When alpha-tin monoxide ((001) biaxial strain, ε = -3%) is calculated with PBE+D3(BJ) (remark: without LO-TO splitting), the top optical phonon is 504 cm-1. We ran MACE-MPA-0 (machine-learned potential) on lead zirconate (PbZrO3) (P4mm) (biaxially strained by +1.5% in the (001) plane, cell otherwise fixed) (remark: without LO-TO splitting) and found that its top optical phonon is 528 cm-1. We ran MACE-MPA-0 (machine-learned potential) on Cr3SnP (P-42_1m) (remark: without LO-TO splitting) and found that its top optical phonon is 345 cm-1. We ran vdW-DF-cx on 2H-CuInO2 (P63/mmc) (+3.6% shear strain between [11-20] and [0001]) (remark: without LO-TO splitting) and found that its top optical phonon is 695 cm-1. As measured, unstrained CuInO2 (3-layer polytype, R-3m) has a highest zone-centre phonon of 678 cm⁻¹ (powder, Raman). We ran LDA on CsCl-type ScAl (remark: without LO-TO splitting) and found that its top optical phonon is 296 cm-1. We ran PBEsol on 4H-zinc sulfide (remark: without LO-TO splitting) and found that its top optical phonon is 338 cm-1. Experimentally, ZnS (F-43m) has a highest zone-centre phonon of 277.5 cm⁻¹ (16 K, Raman scattering). We ran PET-OMat-S (machine-learned potential) on Nb2VRe (P2/m) (uniaxial strain ε = -1% along [010]) (remark: without LO-TO splitting) and found that its top optical phonon is 279 cm-1. We ran MACE-MPA-0 (machine-learned potential) on Ba3ZrSn2O9 (P4/mmm) (remark: without LO-TO splitting) and found that its top optical phonon is 657 cm-1. We ran MACE-MPA-0 (machine-learned potential) on Hf2TiNb2N5 (Immm) (remark: without LO-TO splitting) and found that its top optical phonon is 577 cm-1. When GaAlN2 (C2/m) (using the ScAlN2 cell parameters) is calculated with r²SCAN (remark: without LO-TO splitting), the top optical phonon is 643 cm-1. When Fe3Pt2 (P4/mmm) is calculated with SevenNet-l3i5 (machine-learned potential) (remark: without LO-TO splitting), the top optical phonon is 333 cm-1. When beta1-NiZn is calculated with PBEsol (remark: without LO-TO splitting), the top optical phonon is 278 cm-1. When In6AlP5As2 (R3m) is calculated with GFN1-xTB (tight binding) (remark: without LO-TO splitting), the top optical phonon is 365 cm-1. When Co4GeSi3 (R3) (uniaxial strain ε = +1% along [0001]) is calculated with GFN1-xTB (tight binding) (remark: without LO-TO splitting), the top optical phonon is 411 cm-1. We ran PBEsol on SnSi3O8 (C2/m) (+2% biaxial strain in the (010) plane) (remark: without LO-TO splitting) and found that its top optical phonon is 834 cm-1. We ran rVV10 on WMoS2Te2 (P-6m2) (-1.5% uniaxial strain along [1-100]) (remark: without LO-TO splitting) and found that its top optical phonon is 384 cm-1. When Ge5Si2C3 (R3m) is calculated with PET-OMat-S (machine-learned potential) (remark: without LO-TO splitting), the top optical phonon is 728 cm-1. We ran PBE on Al2NP (P3m1) (at a pressure of 10 GPa) (remark: without LO-TO splitting) and found that its top optical phonon is 758 cm-1. When Hg3SeTe2 (P3m1) is calculated with Stillinger-Weber (force field) (remark: without LO-TO splitting), the top optical phonon is 204 cm-1. When 1T-hafnium disulfide (uniaxial strain ε = +1% along [11-20]) is calculated with PBE+D3(BJ) (remark: without LO-TO splitting), the top optical phonon is 331 cm-1. Experiment gives unstrained HfS2 (P-3m1) a highest zone-centre phonon of 338 cm⁻¹ (Raman at room temperature). We ran rev-vdW-DF2 on hafnium ditelluride (HfTe2) (P-3m1) (+2.4% strain along the [0001] axis, no transverse cell relaxation) (remark: without LO-TO splitting) and found that its top optical phonon is 172 cm-1. When silica (SiO2) (P6_422) ((0001) biaxial strain, ε = -0.8%) is calculated with non-SCC DFTB (tight binding) (remark: without LO-TO splitting), the top optical phonon is 1218 cm-1. In the lab, unstrained SiO2 (rutile (stishovite), P42/mnm) shows a highest zone-centre phonon of 967 cm⁻¹ (Raman scattering). When fluorite-type cobalt disilicide ((001) biaxial strain, ε = +1%) is calculated with SevenNet-l3i5 (machine-learned potential) (remark: without LO-TO splitting), the top optical phonon is 315 cm-1. When ScLuAl2O6 (I-42m) is calculated with MACE-MPA-0 (machine-learned potential) (remark: without LO-TO splitting), the top optical phonon is 835 cm-1. We ran rev-vdW-DF2 on TaSnSe4 (P-6m2) (remark: without LO-TO splitting) and found that its top optical phonon is 224 cm-1. We ran MACE-MPA-0 (machine-learned potential) on Ag2Li2Cl3Br (Pmm2) (remark: without LO-TO splitting) and found that its top optical phonon is 252 cm-1. When cubic perovskite yttrium orthoaluminate is calculated with PBEsol (remark: without LO-TO splitting), the top optical phonon is 797 cm-1. We ran PBEsol on rock-salt lithium iodide (biaxially strained by -3% in the (001) plane, cell otherwise fixed) (remark: without LO-TO splitting) and found that its top optical phonon is 217 cm-1. In experiments on LiI (Fm-3m), the highest zone-centre phonon is 144 cm⁻¹ (film, far-infrared transmission). We ran SevenNet-l3i5 (machine-learned potential) on SnGe7 (P-43m) (remark: without LO-TO splitting) and found that its top optical phonon is 227 cm-1. Measurements on Ge0.875Sn0.125 (alloy, diamond cubic, biaxially strained, Fd-3m) find a highest zone-centre phonon of 295 cm⁻¹ (film, 125 K, Raman spectroscopy). We ran PET-OMAD-S (machine-learned potential) on silicon-I (remark: without LO-TO splitting) and found that its top optical phonon is 506 cm-1. In experiments on it, the highest zone-centre phonon is 520 cm⁻¹ (Raman scattering). We ran PBE on Al2PAs (R3m) ((0001) biaxial strain, ε = +2.4%) (remark: without LO-TO splitting) and found that its top optical phonon is 404 cm-1. We ran PBEsol on ZrSnS4 (Cmmm) (remark: without LO-TO splitting) and found that its top optical phonon is 383 cm-1.